formula & symmetry & case & functional & result & lab value \\
\hline
MgPb$_{3}$S$_{2}$Se$_{2}$(11$\bar{2}$0) slab & R3m & 10.3 Å film & HSE06 & calculated direct band gap 1.213 eV & - \\
FrAuI2Cl & I4/mmm & - & HISS & calculated direct band gap 1.538 eV & - \\
PtCaH4 & - & thin film exposing the (001) face, thickness t ≈ 10 Å (ordered-cell indices) & LDA & calculated direct band gap 1.437 eV & - \\
Li2BaGeO4 & I-42m & (100) surface, 13.4 Å film & HISS+SOC & calculated direct band gap 5.300 eV & - \\
TeSe2 & C2/m & sheet, 4 layers & MVS & calculated direct band gap 1.407 eV & - \\
MgCd$_{5}$Te$_{6}$ & Cm & - & r2SCAN-L & calculated direct band gap 1.315 eV & - \\
CsAuC$_{2}$(110) slab & P4/mmm & 10.0 Å film & HSE06 & calculated direct band gap 2.755 eV & - \\
YTaN$_{2}$O(010) slab & Pmc2$_{1}$ & 12.2 Å film & PBEsol & calculated direct band gap 2.405 eV & bulk YTaN2O (alloy, Pnma): band gap = 2.1 eV (diffuse reflectance) \\
AgZnPO$_{4}$(100) slab & I$\bar{4}$ & 7.7 Å film & HSE06 & calculated direct band gap 3.894 eV & - \\
RbAlS$_{2}$(110) slab & Ama2 & 7.8 Å film & HSE06 & calculated direct band gap 3.556 eV & - \\
ZnTe & Pmmn & - & HSE06 & calculated direct band gap 2.140 eV & ZnTe (F-43m): band gap = 2.39 eV (2 K) \\
AgTlS(010) slab & Pnma & 6.5 Å film & LDA & calculated direct band gap 0.937 eV & - \\
diamond (C) & - & (111) slab, 6.2 Å film, hydrogen-capped & HSE06 & calculated direct band gap 3.697 eV & bulk C (diamond, Fd-3m): smallest direct gap = 7.4 eV (single crystal, 300 K, type IIa, optical) \\
Bi$_{2}$Sb$_{2}$Ga$_{2}$Te$_{9}$ & C2/m & 2D sheet, 2 layers & r2SCAN+SOC & calculated direct band gap 0.332 eV & - \\
AgBO2 & C2/c & (001) surface, 11.4 Å film & PBEsol & calculated direct band gap 1.929 eV & - \\
Ag$_{2}$HgGeS$_{3}$Se(010) slab & Cm & 15.9 Å film & r²SCAN & calculated direct band gap 1.089 eV & - \\
Na$_{3}$BrI$_{2}$(110) slab & I4/mmm & 15.7 Å film & WC & calculated direct band gap 3.715 eV & - \\
SnGeS$_{2}$Se$_{2}$ & P2$_{1}$/m & 2D sheet, 1 layer & HISS & calculated direct band gap 1.419 eV; direction-averaged hole mass m$_{h}$ (harmonic mean) 0.588 mₑ & - \\
Ca$_{2}$AlGeAs(010) slab & P2$_{1}$/m & 4.2 Å film & PBEsol & calculated direct band gap 0.303 eV & - \\
AlBiPt2Zr2 & I-42d & - & HISS+SOC & calculated direct band gap 1.188 eV; direction-averaged hole mass m$_{h}$ (harmonic mean) 0.509 mₑ & - \\
In$_{2}$Al$_{3}$P$_{3}$Sb$_{2}$(11$\bar{2}$0) slab & R3m & 8.3 Å film & HSE06 & calculated direct band gap 1.840 eV & - \\
Rb2NaIrBr6 & P-3m1 & (10-10) surface, 19.1 Å film & PBEsol & calculated direct band gap 1.762 eV & - \\
Th$_{2}$N$_{2}$S(11$\bar{2}$0) slab & P$\bar{3}$m1 & 4.0 Å film & HISS+SOC & calculated direct band gap 2.697 eV & - \\
GaAlCl$_{4}$(001) slab & P2$_{1}$/c & 9.4 Å film & HSE06 & calculated direct band gap 5.361 eV & - \\